Computed values

Compound	Space group	Case	Functional	Remark	Result	measured
2H-SiC	-	biaxially strained by +3% in the (0001) plane, cell otherwise fixed	HSE06@PBE	-	calculated smallest direct gap 4.671 eV	unstrained SiC (cubic, F-43m): smallest direct gap 6.0 eV (300 K)
NaNCO	R3m	-	r²SCAN	-	lattice constant a 3.561 Å; lattice constant c 15.07 Å; density 1.956 g/cm³; mean distance to the nearest neighbour 1.504 Å; shortest distance from N to its first shell of neighbours 1.186 Å; longest distance from N to its first shell of neighbours 1.186 Å	a = 3.576, c = 15.1 Å, density 1.937 g/cm³ (F5_1 type)
NaTl-type LiAl	-	under uniaxial strain of -3% in the [111] direction	GGA-PBEsol	-	resistivity from phonons at 300 K (in the basal plane) 24.78 μΩ cm; resistivity from phonons at 300 K (along c) 31.70 μΩ cm; electron-phonon coupling constant λ 0.263; electrons' mean free path at 300 K 15.97 nm	unstrained LiAl (Fd-3m): resistivity 27 μΩ cm (295 K); unstrained LiAl (NaTl type, Fd-3m): resistivity 10 μΩ cm (approximate value)
ZnSe	Cmc21	-	PBE0@PBE	-	calculated band gap 3.13 eV	ZnSe (F-43m): band gap 2.69 eV
rocksalt BaS	-	at 1.5 GPa	PET-OMAD-S (machine-learned potential)	-	bulk modulus 49 GPa	BaS (Fm-3m) at ambient pressure: bulk modulus 39.42 GPa (powder)
antifluorite Na2S	Fm-3m	-	GGA-PBEsol	-	Poisson's ratio (Hill average) 0.243; longitudinal speed of sound in a polycrystal 5.360 km/s; transverse speed of sound in a polycrystal 3.123 km/s; elastic Debye temperature 362.9 K	-
wurtzite AlAs	-	-	PBEsol on HSE06 bands+SOC	-	electron mobility at 300 K (mean over directions) 211.0 cm²/(V s); electron mobility at 300 K (in the basal plane) 182.5 cm²/(V s); electron mobility at 300 K (along c) 267.9 cm²/(V s); hole mobility at 300 K (mean over directions) 237.7 cm²/(V s); hole mobility at 300 K (in the basal plane) 293.0 cm²/(V s); hole mobility at 300 K (along c) 127.1 cm²/(V s)	AlAs (F-43m): electron mobility 280 cm²/(V s) (300 K, Hall mobility, highest experimental value), electron mobility 294 cm²/(V s) (295 K, Hall mobility), hole mobility 105 cm²/(V s) (300 K, Hall mobility, relatively pure samples), hole mobility 100 cm²/(V s) (approximate); AlAs (cubic, F-43m): electron mobility 180 cm²/(V s) (300 K); AlAs (zincblende, F-43m): hole mobility 0.02 m²/(V s) (298 K)
HfTaTi2N4	I-4m2	-	GGA-PBEsol	-	lowest optical phonon at the zone centre (negative if imaginary) 146.4 cm⁻¹; resistivity from phonons at 300 K (in the basal plane) 24.48 μΩ cm; resistivity from phonons at 300 K (along c) 24.09 μΩ cm; electron-phonon coupling constant λ 1.208; electrons' mean free path at 300 K 2.486 nm	-
alpha-GeTe	R3m	-3% uniaxial strain along [1-100], other dimensions held	r²SCAN	-	mean distance to the nearest neighbour 2.774 Å; shortest distance from Ge to its first shell of neighbours 2.774 Å; longest distance from Ge to its first shell of neighbours 3.270 Å	-
tetragonal PbTiO3	-	-2% equibiaxial strain in (001)	PET-OMat-S (machine-learned potential)	doubtful: it relaxed to a cell whose proportions differ from the given one's by over 8%	volume 14.0 Å³ per atom	unstrained PbTiO3 (P4mm): volume 12.62 Å³/atom (298 K, diffraction)
half-Heusler MgNiBi	-	-	GGA-PBEsol	-	volume 19.7 Å³ per atom	-
MgHg2Te3	I-4m2	-	PET-OMAD-S (machine-learned potential)	-	elastic constant C44 11.54 GPa; Poisson's ratio (Hill average) 0.396; longitudinal speed of sound in a polycrystal 2.688 km/s; transverse speed of sound in a polycrystal 1.115 km/s; elastic Debye temperature 115.8 K	-
Pt	-	at 10 GPa	PET-OMAD-S (machine-learned potential)	-	longitudinal speed of sound in a polycrystal 4.164 km/s; transverse speed of sound in a polycrystal 1.546 km/s; elastic Debye temperature 214.3 K	Pt (Fm-3m) at ambient pressure: longitudinal speed of sound 3.96 km/s (polycrystal, 293 K), transverse speed of sound 1.67 km/s (298 K), Debye temperature 240 K (compiled low-temperature limit)
Pt2Al3	P-3m1	+3% equibiaxial strain in (0001)	PW91	-	density of states within about 0.2 eV of the Fermi level 0.193 states/eV per atom; energy relative to the unstrained cell 24.16 meV/atom; mean in-plane stress, positive in tension 7.628 GPa	-
WAlC2	P3m1	-	revTPSS	-	density of states within about 0.2 eV of the Fermi level 0.415 states/eV per atom; mean Fermi velocity 3.281 10⁵ m/s	-
bcc Na	-	-	r²SCAN	-	phonon-limited resistivity at 300 K 3.0 μΩ cm	resistivity 4.75 μΩ cm (295 K, ideally pure)
Sc2AlN3	P-3m1	+2% equibiaxial strain in (10-10)	GGA-PBEsol	without LO-TO splitting	highest zone-center phonon 679 cm⁻¹	-
BAl2P2As	I-4m2	-	DFT-LDA	-	electron effective mass 0.31 electron masses	-
TiTaN	P3m1	-	PET-OMat-S (machine-learned potential)	-	lowest optical phonon at the zone centre (negative if imaginary) 145.0 cm⁻¹	-
ordered RbI0.5Cl0.5	P4/mmm	-	PET-OMAD-S (machine-learned potential)	-	volume 42.7 Å³ per atom	-
ZnO	-	+2.4% equibiaxial strain in (0001)	GLLB-SC	-	calculated band gap 2.36 eV	unstrained ZnO (adamantine, P63mc): band gap 3.3 eV (300 K)
VWSi4	Cmmm	-	PET-OMat-S (machine-learned potential)	-	shear modulus (Hill average) 140.9 GPa; Young's modulus (Hill average) 339.1 GPa; Poisson's ratio (Hill average) 0.203; longitudinal speed of sound in a polycrystal 7.248 km/s; transverse speed of sound in a polycrystal 4.424 km/s; elastic Debye temperature 613.3 K	-
Nowotny–Juza LiZnN	-	-	DFT-LDA	without LO-TO splitting	highest zone-center phonon 498 cm⁻¹	-
rhombohedral Al4C3	R-3m	at 15 GPa	GGA-PBEsol	-	calculated band gap 1.20 eV	Al4C3 (R-3m) at ambient pressure: band gap 2.3 eV (single crystal, optical absorption)
HfNb3N4	P-6m2	on the lattice of HfZr3N4	r²SCAN	-	density of states within about 0.2 eV of the Fermi level 0.351 states/eV per atom	-
hcp Mg	P63/mmc	-	r²SCAN	-	resistivity from phonons at 300 K (in the basal plane) 4.389 μΩ cm; resistivity from phonons at 300 K (along c) 3.716 μΩ cm; electron-phonon coupling constant λ 0.230; electrons' mean free path at 300 K 26.94 nm	resistivity 4.55 μΩ cm (hcp, single crystal, in the basal plane, 293 K), resistivity 3.85 μΩ cm (single crystal, along c, 298 K), electron–phonon coupling constant 0.29 (hcp, tunnelling, proximity tunnel effect)
LuPd2Sn	Fm-3m	-	DFT-LDA	-	volume 17.6 Å³ per atom	volume 18.34 Å³/atom (diffraction)
rocksalt YS	Fm-3m	-	r²SCAN	without LO-TO splitting	highest zone-center phonon 292 cm⁻¹	-
zinc-blende CdTe	F-43m	+1% biaxial strain in the (001) plane	GGA-PBEsol	-	shear modulus (Hill average) 14.10 GPa; Young's modulus (Hill average) 37.86 GPa; energy relative to the unstrained cell 0.762 meV/atom; mean in-plane stress, positive in tension 0.387 GPa; Poisson's ratio (Hill average) 0.343	unstrained CdTe (F-43m): shear modulus 13.9 GPa (polycrystal), Young's modulus 35.9 GPa (ceramic, 298 K, hot pressed); unstrained CdTe (zincblende, F-43m): Poisson's ratio 0.41
Ge3Si	P-4m2	-	MACE-MPA-0 (machine-learned potential)	-	volume 22.4 Å³ per atom	-
InAl2PAs2	P3m1	fixed GaAl2PAs2 cell	PBEsol+D3(BJ)	-	hole mass (harmonic mean over directions) 0.230 m_e	-
lonsdaleite-type Sn	-	-	GGA-PBEsol	-	volume 35.0 Å³ per atom	Sn (I41/amd): volume 27.05 Å³/atom (diffraction)